Calculated properties

When PbBi2O6Te (Cmc21, #36) is calculated with DD-RSH-CAM with spin-orbit coupling, the calculated DD-RSH-CAM E_g(min. direct) − E_g(fundamental) is 0.18 eV. When FeTbN2 (P4/mmm, #123) is calculated with derived from VASP (r2SCAN) and from harmonic phonons (PBEsol), the C_V per unit volume at 298 K from PBEsol harmonic phonons is 2.75 MJ/(m³·K). When Sn2LaLi (Cmcm, #63) is calculated with DFT (PBEsol), the electrical resistivity of a square nanowire 8 nm wide at 300 K is 61.7 μΩ-cm. When fluorite-type NbH2 is calculated with phonons alone in r2SCAN, at 300 K, the electronic mean free path ℓ at T = 300 K calculated with r²SCAN is 6.6 nm. We ran DFT (PBEsol) on BeKSb (P63/mmc, #194) and found that its net magnetization is 0.0 μB/atom. We ran DFT (PBEsol) on Ag2Te3Se (P-3m1, #164) and found that its cell volume per atom is 24 Å³/atom. Experiment gives ScCuO2 (R-3m) an optical gap of 3.88 eV (3-layer polytype, powder, UV-vis absorption spectra). We ran HSE06 hybrid DFT on delafossite ScCuO2 (R-3m, #166) and found that its calculated E_g^dir is 3.64 eV. We ran r2SCAN meta-GGA on ZnLa2O4 (I4/mmm, #139) and found that its electron effective mass is 0.36 m_0. When HfCl4 (P2/c, #13) is calculated with r2SCAN meta-GGA, the clamped-ion dielectric permittivity ε(∞) is 3.17. When RbCsGeF4 (Pnma, #62) is calculated with HSE06 hybrid DFT, the calculated E_g is 4.1 eV. When SnCa2Se4 (Cmmm, #65) is calculated with r2SCAN+rVV10 with independent particles and HSE06's gap, where absorption reaches 1 per μm, the optical absorption edge taken at α = 1 μm⁻¹ is 1.41 eV. When NaAgO (I4/mmm) is calculated with r2SCAN, averaged at 300 K, the avg. m_h* is 4.63 m_0. We ran r2SCAN meta-GGA on Ba(SeCN)2 (C2/c) and found that its clamped-ion dielectric permittivity ε(∞) is 3.50. We ran DFT-LDA on NbTaS (P4/nmm, #129) and found that its crystal density is 10.55 g/cm3 and its electronic density of states at the Fermi level N(E_F) is 0.56 per eV per atom. When PdBa2P3 (P21/c, #14) is calculated with r2SCAN+rVV10, the smallest principal plasma frequency ħω_p is 1.03 eV, the solar absorptivity of a planar surface is 66 %, the plasmonic quality factor −ε_1/ε_2 at 633 nm is 0.00, the power reflection coefficient at 633 nm is 34 %, the T_vis (daylight, 10 nm thick film) is 42 % and the reflectance difference between polarizations at 633 nm is 21 points. When Nb2Ti2BaO6 (P4/mmm, #123) is calculated with r2SCAN+rVV10, the calculated E_g is 0.0 eV. We ran phonons alone in r2SCAN, at 300 K on PtTcZrSc (F-43m, #216) and found that its 300 K mean free path of conduction electrons is 24.1 nm. We ran r2SCAN meta-GGA on Pd2TiCa (P4/mmm, #123) and found that its formation energy from the elements is -0.6 eV atom⁻¹. We ran r2SCAN+rVV10 on Rh2CsGe2 (I4/mmm, #139) (wavelength: 633, thickness: 10) and found that its chroma is 3, its solar absorptivity of a planar surface is 59 %, its T_vis (daylight, 10 nm thick film) is 31 %, its energy width of the hyperbolic regime is 0.07 eV and its reflectance difference between polarizations at 633 nm is 20 points. When Nb3TiLi2N6 (Pmm2, #25) is calculated with r2SCAN meta-GGA, the formation energy from the elements is -1.3 eV atom⁻¹. When ScCuAs2 (P4/nmm) (wavelength: 1550, thickness: 10) is calculated with DFT (PBEsol), the smallest principal plasma frequency ħω_p is 2.41 eV, the intermediate principal plasma energy normalized to the largest is 1, the power reflection coefficient at 1550 nm is 72 %, the plasmonic quality factor −ε_1/ε_2 at 1550 nm is 0.81, the perceptual lightness L* is 77 and the a* is 2. When SnNaAs (P63mc, #186) is calculated with r2SCAN+rVV10, the cell volume per atom is 27 Å³/atom. Measurements on IrAl (Pm-3m) find a density of 13.709 g/cm³ (X-ray). When B2 IrAl (Pm-3m) is calculated with r2SCAN meta-GGA, the crystal density is 13.54 g/cm3, the ΔE vs. competing phases is -127 meV per atom and the electronic density of states at the Fermi level N(E_F) is 0.19 per eV per atom. We ran r2SCAN meta-GGA on Ti3O (P-31m) and found that its calculated E_g is 0.0 eV. We ran r2SCAN meta-GGA on Nb2AuC (P63/mmc) and found that its calculated E_g is 0.0 eV. We ran r2SCAN+rVV10 on HfCuTlSe3 (Cmcm, #63) and found that its lowest optical phonon frequency at Γ is 32 1/cm and its maximum vibrational wavenumber is 223 1/cm. When AlNaSiO4 (Cc, #9) is calculated with HSE06 hybrid DFT, the clamped-ion dielectric permittivity ε(∞) is 2.27, the lowest optical phonon frequency at Γ is 59 1/cm, the max. Gamma-point phonon frequency (incl. LO/TO splitting) is 1114 1/cm and the polar coupling factor 1/ε(∞) − 1/ε(0) is 0.265. We ran r2SCAN+rVV10 on BiFr3Br6 (P42/m, #84) and found that its net magnetization is 0.0 μB/atom. When half-Heusler NiMgSb (F-43m, #216) is calculated with r2SCAN meta-GGA, the r2SCAN full-QHA average linear CTE at 300 K is 14.6 10⁻⁶/K and the absolute ratio of negative- to positive-Grüneisen mode contributions to thermal expansion at 300 K, calculated with r²SCAN is 0.0 %. When zircon-type HfSiO4 is calculated with PBEsol, Reuss's bound at 300 K, the PBEsol Reuss bulk modulus K_R at 300 K is 220 GPa. When TaTlF6 (R-3, #148) is calculated with r2SCAN meta-GGA, the formation energy from the elements is -3.2 eV atom⁻¹. As measured, MgLiN (alloy, Fm-3m) has a band gap of 3.2 eV (photoacoustic spectroscopy). When MgLiN (F-43m, #216) is calculated with rev-vdW-DF2, the calculated E_g is 2.5 eV.